Within GW (G₀W₀@PBE), Ge2SSe in Pmc21 is found to have a calculated band gap of 1.3 eV. Measurements on Ge2SSe (alloy, Pnma) find a band gap of 1.28 eV (optical absorption).
Within WC, YCoC in P4$_{2}$/mmc is found to have a calculated band gap of 0.0 eV. Experimentally, it has a band gap of 0 eV (a metal, no gap).
Within hybrid DFT (HSE06), Bi2TeO6 in Cmce (at 3 GPa) is found to have a calculated band gap of 2.9 eV.
Within AM05, AuGeSb in F$\bar{4}$3m is found to have a calculated band gap of 0.0 eV.
Hg$_{2}$Zn$_{5}$S$_{5}$Se$_{2}$ in R3m (+0.8% (0001) biaxial strain) was studied in DFT (LDA), where its calculated band gap equals 0.6 eV.
Mg$_{6}$Te$_{5}$Se in C2/m (shear strain of +3.6% between the [001] and [010] directions) was studied in M05, where its calculated band gap equals 1.9 eV.
Within SCAN, CaFe4Sb12 in Im-3 (spins alternating (110) planes) is found to have a calculated band gap of 0.0 eV. In the lab, CaFe4Sb12 (filled skutterudite, Im-3) shows a band gap of 0 eV (a metal, no gap).
Within hybrid DFT (HSE06), Sr$_{2}$ZrPtO$_{6}$ in I4/m is found to have a calculated band gap of 3.4 eV.
Nb$_{2}$MoTe$_{6}$ in C2/m (+0.5% (100) biaxial strain) was studied in rev-vdW-DF2, where its calculated band gap equals 0.0 eV.
HfWSe$_{4}$ in P$\bar{3}$m1 was studied in HISS, where its calculated band gap equals 0.0 eV.
Ag2ScAlO4 in R-3m was studied in MS-B86bl, where its calculated band gap equals 1.7 eV.
Within HSEsol, Zr$_{3}$AlN in Cmcm (biaxially strained by +1.6% in the (010) plane, cell otherwise fixed) is found to have a calculated band gap of 0.0 eV.
Ir$_{3}$Co in I4/mmm (under uniaxial strain of +2% in the [001] direction, other dimensions fixed) was studied in DFT (r2SCAN), where its calculated band gap equals 0.0 eV.
Within GLLB-SC, ferroelectric LiNbO3 in R3c is found to have a calculated band gap of 6.2 eV. In experiments on LiNbO3 (R3c), the band gap is 4.0 eV (approximate value).
Na$_{4}$TeO$_{5}$ in I4 was studied in DSH, where its calculated band gap equals 6.0 eV.
Ba$_{2}$Ca$_{2}$AsBiS in I4mm (in the unit cell of Ba$_{2}$Ca$_{2}$SbBiS) was studied in DFT-PBEsol, where its calculated band gap equals 0.5 eV.
Na$_{2}$YScTe$_{4}$ in P2/m was studied in DFT (r2SCAN), where its calculated band gap equals 1.2 eV.
palmierite-type Ba$_{3}$Nb$_{2}$O$_{8}$ was studied in HSE12s, where its calculated band gap equals 6.4 eV.
Within r2SCAN+SOC, K$_{2}$TiWN$_{4}$ in I$\bar{4}$ is found to have a calculated band gap of 2.3 eV.
RuCoAg$_{2}$Al$_{6}$ in P3m1 (-1.2% (10$\bar{1}$0) biaxial strain) was studied in HSEsol+SOC, where its calculated band gap equals 0.0 eV.
MgMnSe$_{2}$ in P$\bar{4}$m2 (pressurized to 6 GPa) was studied in QSGW, where its calculated band gap equals 3.2 eV.
InGa$_{4}$Sb$_{5}$ in Cm was studied in DFT (LDA), where its calculated band gap equals 0.0 eV.
TaMoIr2Co4 in Cmmm (+1.5% uniaxial strain along [001], other dimensions held) was studied in DFT-PBEsol, where its calculated band gap equals 0.0 eV.
Nb4Cu3 in P6/mmm was studied in hybrid DFT (HSE06), where its calculated band gap equals 0.0 eV.